At the HSE06@PBE level, a film, in (0001) orientation, of Ga₂O₃ (~9 Å thick) shows an E_vac − E_VBM of 8.24 eV.
According to PBE, substitutional phosphorus on the boron site in B₂LiRh (space group P-6m2, hexagonal) (1-in-12 replacement) (remark: doubtful: the average over energy may be far from the value at the Fermi level itself, and can even change the other way) has a density of states N(E) averaged over approximately EF ± 0.4 eV of 0.361 states/eV per atom.
In the lab, CrSi2 (P6222) shows a = 4.42, c = 6.35 Å (C40). At the PBEsol level, C40 CrSi2 (space group P6222) shows an a of 4.367 Å and a c of 6.315 Å.
At the PBEsol level, the CTi₂ (001) surface (space group Fd-3m, cubic) (8.6 Å slab) shows a density of states N(E) averaged over approximately EF ± 0.2 eV of 0.602 states/eV per atom.
At the RPBE level, a neutral tin vacancy defect (site 3 of 3) in GeSn (space group P3m1, trigonal) (24-site supercell) (remark: doubtful) shows a density of states N(E) averaged over approximately EF ± 0.4 eV of 0.309 states/eV per atom.
According to PBEsol+D3(BJ), an isolated sheet of HLiO (space group P4/nmm, tetragonal) (2-layer stack) has an E_vac − E_VBM of 4.91 eV.
According to HSE06@PBE, SnSiO4 (space group P21) has a calculated smallest direct gap of 4.831 eV.
According to WC, SrCaAu4O8 (space group I-4) (remark: doubtful: it includes the strain energy of another functional's geometry) has a ΔEf of -1.15 eV atom⁻¹.
At the PBEsol level, a neutral Al vacancy (next to 3 As and 1 P) in Al2PAs (space group Pmn21) (32-atom cell) (remark: doubtful: the moment doesn't fit the electron count, so bands are partly filled on this k-mesh) shows a net spin magnetic moment per cell of 1.667 Bohr magnetons and a largest local magnetic moment (spin contribution) of 0.154 Bohr magnetons.
At the PBE level, the IrSi₂Ti (100) surface (space group Pmn2₁, orthorhombic) (7.8 Å slab) shows a workfunction of 4.68 eV.
At the PBEsol level, the (001) surface of CrB-type VB (space group Cmcm) (5.9 Å film) (remark: doubtful: it includes the strain energy of another functional's geometry) shows a specific surface energy of 4.23 J/m².
At the PBE level, the CdHf₄Pt (100) surface (space group C2/m, monoclinic) (11.5 Å slab) shows a density of states N(E) averaged over approximately EF ± 0.2 eV of 1.239 states/eV per atom.
At the MACE-MPA-0 (machine-learned potential) level, CaCuZn₄ (space group Cmmm, orthorhombic) shows a Hill-averaged shear modulus GH of 33.92 GPa, a modulus of elasticity (Hill average) of 85.92 GPa, a highest Γ-point phonon frequency of the simulation cell of 195.4 cm⁻¹, a ΔH_mix relative to CaCu₅ (P6/mmm) and CaZn₅ (P6/mmm) of -21.69 meV atom⁻¹, a polycrystalline Poisson's ratio ν (Hill average) of 0.267 and a polycrystalline P-wave velocity of 4.268 km/s.
According to PBEsol, a (110) film of PtNiZn2 (about 9 Å thick ({101} on the underlying tetragonal axes), with Cu for the outermost Ni) has a workfunction of 4.91 eV.
According to PBE, TaWS2Se2 (space group P3m1) has a density of states N(E) averaged over approximately EF ± 0.4 eV of 0.350 states/eV per atom.
At the HSE06@PBE level, MgSSeZn (space group R3m, rhombohedral) shows a calculated smallest direct gap of 2.723 eV.
According to PET-MAD-S 1.6+D3(BJ) (machine-learned potential), an isolated sheet of Pt₄SSe₅Te₂ has a mixing enthalpy ΔH_mix with respect to Pt₂Se₃Te and Pt₂S₃Te in the same 2D structure of 0.985 meV atom⁻¹.
At the PET-OMat-S (machine-learned potential) level, substitutional silicon on the arsenic site (site 1 of 2) in As₂Ga₃N (space group P3m1, trigonal) (1-in-8 replacement) shows a substitution energy E_sub of 1.13 eV.
According to LDA, substitutional aluminum on the lead site (6-fold site) in Pb₂Rh₃Se₂ (space group R-3m, rhombohedral) (1-in-8 replacement) (remark: doubtful: it includes the strain energy of another functional's geometry) has a substitution energy E_sub of -0.44 eV.
Experiment gives Si2Zr (Cmcm) a volume of 16.71 Å³/atom (diffraction). At the PET-OMat-S (machine-learned potential) level, C49 Si₂Zr shows a cell volume per atom of 16.8 A^3/atom.
According to PBEsol, AsCa₂Rb₂Sb (space group P4mm, tetragonal) (biaxially strained by +1.5% in the (001) plane) has an a of 5.292 Å and a c of 8.049 Å.
In experiments on InSb (F-43m), the electron affinity is 4.59 eV (300 K). At the PBE level, the wurtzite InSb (10-10) surface (15.9 Å slab) shows a CBM depth below vacuum of 3.87 eV.
According to PBEsol, the Co₂Pd (001) surface (space group Immm, orthorhombic) (11.9 Å slab) has a workfunction of 4.36 eV.
According to HSE06, the GeSi₃Sn₂ (100) surface (space group Imm2, orthorhombic) (H-terminated 6.2 Å slab) has a calculated smallest direct gap of 1.590 eV.
As measured, ZrO2 (phase not stated) has an electron affinity of 2.4 eV. According to PBE, the (101) surface of ZrO2 (space group P42/nmc) (8.8 Å film) has a CBM depth below vacuum of 3.07 eV.
According to rev-vdW-DF2, an isolated sheet of BrIPb (space group P3m1, trigonal) (2-layer stack) (remark: doubtful) has a CBM depth below vacuum of 4.53 eV.
Experimentally, PbS (Fm-3m) has an ionisation energy of 5 eV (photoemission threshold). According to PBE, the (001) surface plane of galena (PbS) (space group Fm-3m, cubic) (5.9 Å slab) has an E_vac − E_VBM of 4.36 eV.
At the PBE level, a neutral aluminum vacancy defect in AlO₃Sc (space group R3c, rhombohedral) (40-atom cell, μi = μi(pure element)) (remark: doubtful: it includes the strain energy of another functional's geometry) shows a formation enthalpy of 11.87 eV.
According to Stillinger-Weber (force field), Cd₄SeTe₃ (space group P-43m, cubic) has a cell volume per atom of 32.3 A^3/atom.
According to r2SCAN+rVV10, Al₃CoCuIr (space group P4mm, tetragonal) has a density of states N(E) averaged over approximately EF ± 0.4 eV of 0.227 states/eV per atom, a near-EF spin polarization of 2.89 % and a largest local magnetic moment (spin contribution) of 0.740 Bohr magnetons.
According to PBE, substitutional phosphorus on the sulfur site in Li₂S (space group Immm, orthorhombic) (1-in-8 doping, with +3.6% equibiaxial strain parallel to (110)) has a net spin magnetic moment per cell of 1 Bohr magnetons and a largest local magnetic moment (spin contribution) of 0.246 Bohr magnetons.
At the PET-OMat-S (machine-learned potential) level, the Rh₂SnV (100) surface (space group I4/mmm, tetragonal) (8.0 Å slab) shows a specific surface energy of 1.73 J/m².